* CGeSi14 (space group #115): GFN1-xTB (tight binding) volume 20.4 Å³/atom
* Fe (space group #225): DFT-PBEsol volume 10.0 Å³/atom [experiment: Fe (Im-3m): volume 11.78 Å³/atom (298 K, diffraction)]
* AlB2-type HfB2 (space group #191): PET-OMAD-S (machine-learned potential) volume 9.8 Å³/atom [experiment: volume 9.90 Å³/atom (diffraction)]
* Hf2GaLiO6 (space group #123): DFT-PBE volume 13.6 Å³/atom
* In6P2AsSb3 (space group #25): DFT-r2SCAN volume 30.7 Å³/atom
* AuSbTe2 (space group P3m1): DFT-PBEsol volume 34.5 Å³/atom
* Ba2TiSnO6 (space group P4/mmm), +0.8% biaxial strain in the (001) plane: rigid-ion Morse (force field) volume 13.5 Å³/atom
* ordered MgTe0.75Se0.25 (space group #215): DFT-PBEsol volume 31.4 Å³/atom